DFT-PBEsol predicts that rhombohedral Mn2Ni3 (space group R-3m) (-3.6% (10-10) biaxial strain, out-of-plane dimension fixed) has a spin polarisation near the Fermi level of -24.24 % and a mean in-plane stress, positive in tension of -26.95 GPa.

LAK predicts that orthorhombic PbSi2Ge3 (space group F222) (remark: doubtful: it includes the strain energy of another functional's geometry) has an energy relative to the C2221 order of 18.68 meV/atom.

DFT-r2SCAN gives La2IrIn8 (space group P4/mmm) (-1% uniaxial strain along [110]) a density of states within about 0.4 eV of the Fermi level of 0.377 states/eV per atom, an energy relative to the unstrained cell of 0.777 meV/atom and a uniaxial stress, positive in tension of -0.993 GPa.

rev-vdW-DF2 gives hexagonal HfNiGa (space group P-62m) (+3% (0001) biaxial strain, out-of-plane dimension fixed) a calculated band gap of 0.00 eV.

DFT-PBEsol predicts that monoclinic Hg5Al2 (space group C2/c) has a volume of 22.3 Å³ per atom.

SevenNet-l3i5 (machine-learned potential) gives Sc2SiO (space group R-3m) a volume of 15.4 Å³ per atom.

DFT-r2SCAN gives V5Al2C3 (space group R-3m) (+3% shear strain between [1-100] and [11-20]) a density of states within about 0.2 eV of the Fermi level of 0.500 states/eV per atom, an energy relative to the unstrained cell of 4.802 meV/atom and a shear stress of 4.526 GPa.

SevenNet-0 (machine-learned potential) gives tetragonal CaMg2Ag4 (space group I4/mmm) (remark: without LO-TO splitting) a top optical phonon of 324 cm⁻¹.

DFT-HSE06 predicts that tetragonal NdCu2GeP (space group I4mm) has a net moment of 0.62 μB per atom.

DFT-PBEsol predicts that tetragonal TiV5Mo2 (space group I4/mmm) has a volume of 13.9 Å³ per atom.

Measurements on TiFeSn (F-43m) find a volume of 21.14 Å³/atom (diffraction). PET-OMat-S (machine-learned potential) gives TiFeSn (space group P63/mmc) a volume of 16.1 Å³ per atom.

PET-OMat-S+D3(BJ) (machine-learned potential) gives orthorhombic SbPOCl8 (space group Pnma) (remark: without LO-TO splitting) a top optical phonon of 1097 cm⁻¹.

DFT (LDA) gives cubic Cr2Co (space group Fd-3m) (using the Cr2Ru cell parameters) a net moment of 0.06 μB per atom.

OFR2 gives monoclinic TaCuTe2 (space group P2_1/m) (remark: doubtful: it includes the strain energy of another functional's geometry) an energy of formation of -0.27 eV per atom.

DFT-r2SCAN predicts that KNaTlPO4 (space group I-4) (remark: doubtful) has a hole mass (harmonic mean over directions) of 1.409 m_e.

DFT-r2SCAN predicts that cubic Cu4Al (space group P2_13) (+3% (001) biaxial strain, out-of-plane dimension fixed) has a mean in-plane stress, positive in tension of 8.056 GPa.